Task: estimate the rev-vdW-DF2 result for Ga4SeTe5 (space group R-3m).
Answer: cell volume per atom 25.9 A^3/atom

Task: estimate the PBE+D3(BJ) result for HfTiSe4 (space group P-3m1).
Answer: cell volume per atom 22.4 A^3/atom

Task: estimate the SevenNet-l3i5 (machine-learned potential) result for TiNbSi4 (space group F222).
Answer: cell volume per atom 14.5 A^3/atom

Experiment gives unstrained Ga2O3 (C2/m) a volume of 10.44 Å³/atom (273 K, diffraction).
Task: estimate the MACE-MPA-0 (machine-learned potential) result for alpha-Ga2O3 (space group R-3c) (+2.4% uniaxial strain along [0001]).
Answer: cell volume per atom 10.1 A^3/atom

Task: estimate the LDA result for FeC2N2Te2 (space group C2/m).
Answer: cell volume per atom 17.1 A^3/atom

Q: What does PBE give for Rh2MnSi (space group Fm-3m)?
A: The cell volume per atom is 13.5 A^3/atom.

As measured, TaSi2 (P6422) has a volume of 14.47 Å³/atom (diffraction).
Task: estimate the PBE result for TaSi2 (space group I4/mmm).
Answer: cell volume per atom 14.8 A^3/atom

As measured, MoO2 (P42/mnm) has a volume of 11.02 Å³/atom (diffraction).
Task: estimate the PET-OMat-S (machine-learned potential) result for rutile MoO2.
Answer: cell volume per atom 12.0 A^3/atom

Task: estimate the LDA result for Sc6InN7 (space group Immm) (at 9 GPa).
Answer: cell volume per atom 10.7 A^3/atom

In the lab, Si3N4 (P63/m) shows a volume of 10.39 Å³/atom (150 K, diffraction).
Q: What does PBE give for beta-Si3N4 (started as P63)?
A: The cell volume per atom is 10.7 A^3/atom.

Task: estimate the LDA result for TiNb (space group Cmmm).
Answer: cell volume per atom 16.4 A^3/atom

Q: What does PBE give for YbNi2SiGe (space group I4mm)?
A: The cell volume per atom is 15.8 A^3/atom.